Computed values

B2AsSb in R3m was studied in r2SCAN+SOC, where its calculated band gap equals 0.72 eV.

magnesium acetylide (MgC2) in P42/mnm ((110) biaxial strain, ε∥ = +1.5%, ε⊥ = 0) was studied in hybrid DFT (HSE06) (remark: doubtful), where its hole mass (harmonic mean over directions) equals 1.335 m_e.

Within DFT (r2SCAN), PtTiSi in P63mc is found to have a volume of 15.4 Å³/atom.

Within hybrid DFT (HSE06), RuPd3Ni2Si3 in Amm2 is found to have an energy of formation of -0.67 eV/atom.

GaIn3P4 in I-42m (with the lattice vectors of In3GaAs4) was studied in DFT (r2SCAN), where its elastic constant C33 equals 76.90 GPa, its elastic constant C44 equals 44.29 GPa, its Poisson's ratio (Hill average) equals 0.174, its longitudinal speed of sound in a polycrystal equals 4.674 km/s, its transverse speed of sound in a polycrystal equals 2.936 km/s and its elastic Debye temperature equals 321.0 K.

NaCu2SbS4 in I-42m was studied in hybrid DFT (HSE06), where its calculated band gap equals 1.42 eV.

GaSb3P3As in Pm was studied in PBEsol+D3, where its density of states within about 0.2 eV of the Fermi level equals 0.278 states/eV per atom.

Experiment gives UNCl (P4/nmm) a volume of 17.97 Å³/atom (diffraction). Within HSE06+D3(BJ), UNCl in P4/nmm is found to have a volume of 17.3 Å³/atom.

Within DFT (LDA), C2H5F6N2Bi in P21/c (remark: doubtful) is found to have a hole mass (harmonic mean over directions) of 7.964 m_e.

NiSr2Si3 in P-62m was studied in PET-OMat-S (machine-learned potential) (remark: without LO-TO splitting), where its top optical phonon equals 449 cm-1.

Mg2TeO5 in C2/c was studied in DFT (r2SCAN), where its lattice constant a equals 10.34 Å, its lattice constant b equals 5.144 Å, its lattice constant c equals 7.167 Å, its density equals 4.827 g/cm³, its mean distance to the nearest neighbour equals 1.923 Å and its β of the conventional cell equals 112.3 °.

RuTi3 in Immm was studied in hybrid DFT (HSE06), where its calculated band gap equals 0.00 eV.

Mg2AgAlS4 in Ama2 was studied in DFT (r2SCAN), where its volume equals 21.9 Å³/atom.

Within r2SCAN+rVV10, Cu6Ni5Mn in Immm (external pressure of 6 GPa) is found to have a net moment of 0.49 μB/atom.

Within DFT (PBEsol), strontium metaniobate (SrNb2O6) in P-31m ((0001) biaxial strain, ε∥ = -2.4%, ε⊥ = 0) (remark: doubtful: two programs disagree under PBEsol) is found to have an energy relative to the unstrained cell of 20.37 meV/atom.

Within hybrid DFT (HSE06), GaFeCr2N in P4/mmm (remark: doubtful) is found to have an elastic constant C44 of 59.88 GPa, a Poisson's ratio (Hill average) of 0.253, a longitudinal speed of sound in a polycrystal of 5.903 km/s, a transverse speed of sound in a polycrystal of 3.393 km/s and an elastic Debye temperature of 473.3 K.